DFT results

Q: What does G0W0@r2SCAN give for CdAlSbTe (space group R3m)?
A: The calculated G0W0 band gap is 2.02 eV.

Task: estimate the G0W0@r2SCAN result for MgZn₄Te₅ (space group I4̄) (against: ZnTe).
Answer: calculated G0W0 band gap 2.85 eV

Q: What does G0W0@r2SCAN give for BiSe2 (space group C2/m)?
A: The calculated G0W0 band gap is 1.08 eV.

Task: estimate the G0W0@r2SCAN result for ZnAlPSe (space group R3m).
Answer: calculated G0W0 band gap 3.29 eV

Task: estimate the G0W0@r2SCAN result for potassium aluminium tetrafluoride (space group P2₁/m).
Answer: calculated G0W0 band gap 12.42 eV

Task: estimate the G0W0@r2SCAN result for Cd2SeS (space group P3m1).
Answer: calculated G0W0 band gap 2.00 eV

Q: What does G0W0@r2SCAN give for RbNdTe₄ (space group P4/nbm) (remark: 4f levels left out)?
A: The calculated G0W0 band gap is 1.14 eV.

Q: What does G0W0@r2SCAN give for BaCaTi₂O₆ (space group Amm2)?
A: The calculated G0W0 band gap is 4.08 eV.

Task: estimate the G0W0@r2SCAN result for LiTl₃O₂ (space group C2/m) (against: GaAs).
Answer: calculated G0W0 band gap 1.63 eV

Q: What does G0W0@r2SCAN give for BaSm₂O₄ (space group Pnma) (remark: 4f levels left out)?
A: The calculated G0W0 band gap is 5.20 eV.

Q: What does G0W0@r2SCAN give for BaBe(AsO₄)F (space group Cc)?
A: The calculated G0W0 band gap is 8.06 eV.

Q: What does G0W0@r2SCAN give for rhombohedral perovskite lanthanum gallium oxide?
A: The calculated G0W0 band gap is 6.04 eV.
In the lab, LaGaO3 (Pnma) shows a band gap of 4.4 eV.